How well do first-principles methods describe SrRh6As4 (P-6m2)?

Lattice constant c: calculated: r2SCAN 3.831 Å | lab: 3.823 Å (diffraction)
Volume: calculated: r2SCAN 15.84 Å³/atom; LDA 15.2 Å³/atom; PBE 16.17 Å³/atom | lab: 15.66 Å³/atom (diffraction)
Lattice constant a: calculated: r2SCAN 7.242 Å | lab: 7.214 Å (diffraction)